Q: What does r2SCAN-L give for Mg substituting for Mo in MoB (C2/c) (1 in 14)?
A: The density of electronic states g(E) within roughly 0.4 eV on either side of the Fermi level is 0.422 states/eV per atom.

In experiments on SrCrF4 (I4/mcm), a = 5.673, c = 10.92 Å (diffraction).
Q: What does DFT-HSE06 give for SrCrF4 (I4/mcm)?
A: The lattice parameter along the a axis is 5.719 Å and the c is 10.91 Å.

Task: estimate the r2SCAN+rVV10 result for the point defect Pt_Cu^{×} (next to 7 Cu and 5 Pt) in orthorhombic Pt3NiCu4 (Amm2) (supercell size: 32 atoms, reference: pure elements) (remark: doubtful: it includes the strain energy of another functional's geometry).
Answer: E_form 0.16 eV

Q: What does DFT-HSE06 give for the point defect Au_Pd (site 2 of 4) in tetragonal Pd9AgBi2 (P4/mmm) (sublattice concentration 1/18)?
A: The density of electronic states g(E) within roughly 0.4 eV on either side of the Fermi level is 0.320 states/eV per atom.